Computed values

Compound; Symmetry; Case; measured; Functional; Remark; Result
WMoS3Te; P3m1; +1% biaxial strain in the (0001) plane; -; PBE+D3(BJ); -; "lattice parameter along the a axis 3.262 Å; cell length c 12.48 Å; density ρ 7.272 g/cc; ⟨d_NN⟩ 2.468 Å; shortest W–neighbor distance in the first coordination shell 2.431 Å; d_max from W to its first coordination shell 2.433 Å"
silica; Imma, No. 74; +0.8% (100) biaxial strain; unstrained SiO2 (P3221): volume 12.55 Å³/atom (diffraction); non-SCC DFTB (tight binding); -; atomic volume 18 A^3/atom
Hf1 O3 Zn1; R3c, No. 161; -; -; DFT-PBE; -; "density ρ 8.176 g/cc; ⟨d_NN⟩ 2.018 Å; lattice parameter along the a axis 5.329 Å; cell length c 14.46 Å; average distance from the Hf site to its 3 nearest neighbors 2.063 Å"
O6 Pb2 Sn1 Zr1; P4/mmm, No. 123; -; -; DFT-PBEsol; doubtful; directional harmonic mean hole mass ⟨1/m_h*⟩⁻¹ 1.661 m₀
Nb1 O5 W1; Amm2, No. 38; -1.2% (001) biaxial strain; -; SevenNet-0 (machine-learned potential); -; "elastic strain energy 5.326 meV per atom; direction-averaged in-plane stress σ_ip (positive for tension) -5.038 GPa"
Mo1 O6 Te1; P4/mmm, No. 123; -; -; SevenNet-0 (machine-learned potential); -; bulk modulus K 174 GPa
indium antimonate; P3₁21, No. 152; -; -; DFT (r2SCAN); -; atomic volume 17 A^3/atom
C1 Ge1 Si14; P4̄m2, No. 115; -; -; PET-OMat-S (machine-learned potential); -; "stiffness matrix element C44 74.49 GPa; ν_H 0.224; theoretical Vickers hardness (H_v, empirical model) 9.298 GPa; polycrystalline longitudinal elastic wave velocity v_l 8.149 km s⁻¹; speed of sound (shear waves, polycrystal) 4.860 km s⁻¹; Debye temperature from elastic constants 600.0 K"
ordered LiTa₀.₅Nb₀.₅O₃; R3, No. 146; +2% (0001) biaxial strain; -; DFT-PBEsol; doubtful; directional harmonic mean hole mass ⟨1/m_h*⟩⁻¹ 2.010 m₀
Co7 Ge2 Si2; P3m1, No. 156; +1% (101̄0) biaxial strain; -; DFT (LDA); -; "DOS within ~0.4 eV of E_F 1.084 states/eV per atom; spin polarization P close to the Fermi level -11.32 %; highest spin moment of any atom 0.467 Bohr magnetons; elastic strain energy 2.085 meV per atom; direction-averaged in-plane stress σ_ip (positive for tension) 3.038 GPa"
Cr1 Ge1 O6 Sr2; Fm3̄m, No. 225; -; -; DFT (r2SCAN); -; atomic volume 11 A^3/atom
palladium; Fm3̄m, No. 225; -; volume 14.71 Å³/atom (diffraction); EAM (force field); -; atomic volume 15 A^3/atom
ZrSiC2; P63mc; +1% biaxial strain in the (0001) plane; -; DFT-PBEsol; -; atomic volume 13 A^3/atom
PtIn2; I4/mcm; on the lattice of PtTl2; -; DFT (LDA); doubtful; DOS within ~0.2 eV of E_F 0.356 states/eV per atom
Pb1 S2 Sn1; R3̄m, No. 166; -; -; PBEsol0; doubtful: the step to a band edge, which was taken from another method's bands, may not hold here; theoretical E_g^dir 0.817 eV
calcium carbonate; Pnma, No. 62; +1.6% (001) biaxial strain; -; DFT-PBE; -; theoretical E_g^dir 4.778 eV
Ga3PSb2; Imm2; -3.6% biaxial strain in the (010) plane; -; DFT-PBEsol; -; theoretical band-gap energy 0.0 eV
CrI2; P21; +4.5% biaxial strain in the (010) plane; unstrained CrI2 (Cmc21): volume 33.43 Å³/atom (diffraction); PET-OMat-S+D3(BJ) (machine-learned potential); -; atomic volume 34 A^3/atom
Ca1 O2 Pb1; Pmma, No. 51; -; -; DFT-PBE; -; minimum optical phonon frequency ω_min at the Γ point (imaginary modes negative) 66.56 1/cm
Nb3AsP2; Cm; Cm order with 25% unlike pairs; -; DFT-PBEsol; -; atomic volume 16 A^3/atom
tungsten mononitride; P6₃mc, No. 186; -; WN (P-6m2): volume 10.23 Å³/atom (diffraction); PET-OMat-S (machine-learned potential); -; atomic volume 10 A^3/atom
IrCoGe; P63/mmc; -; -; DFT-PBEsol; -; DOS within ~0.2 eV of E_F 0.695 states/eV per atom
Hf2 N3 V1; P2₁/m, No. 11; nonmagnetic calculation; -; DFT-PBEsol; -; "lattice parameter along the a axis 5.347 Å; lattice parameter b 3.106 Å; cell length c 7.564 Å; density ρ 11.89 g/cc; ⟨d_NN⟩ 2.142 Å"
Co5Pd3; Pm; +0.5% biaxial strain in the (100) plane; -; DFT-PBEsol; -; atomic volume 12 A^3/atom